DFT results

compound	space group	case	method	result	observed
TiIr4Al3	I4/mmm	-	PET-OMat-S (machine-learned potential)	elastic constant C44 109.0 GPa; Poisson's ratio (Hill average) 0.295; longitudinal speed of sound in a polycrystal 5.286 km/s; transverse speed of sound in a polycrystal 2.852 km/s; elastic Debye temperature 391.8 K	-
Cs₃KAu₂AsP	Pm, monoclinic	-	OFR2	formation energy -0.52 eV per atom	-
MgGeAs2	I-42d	at 1.5 GPa	MACE-MPA-0 (machine-learned potential)	volume 25.0 Å³ per atom	-
AgZr₃	P6̄m2, hexagonal	-	DFT (LDA)	volume 20.3 Å³ per atom	AgZr3 (P4/mmm): volume = 20.78 Å³/atom (diffraction)
CaMg₂Se₃	Immm, orthorhombic	-	DFT (PBEsol)	electron effective mass 0.17 electron masses	-
PtAg₃	Pm3̄m, cubic	at 2 GPa	hybrid DFT (HSE06)	mean Fermi velocity 10.44 10⁵ m/s	-
AlBN2	P-4m2	+1.5% biaxial strain in the (110) plane	BLYP	energy relative to the unstrained cell 5.166 meV/atom; mean in-plane stress, positive in tension 6.567 GPa	-
MgScPt	Cmcm, orthorhombic	-1.5% biaxial strain in the (001) plane	DFT (PBEsol)	lowest optical phonon at the zone centre (negative if imaginary) 63.74 cm⁻¹	-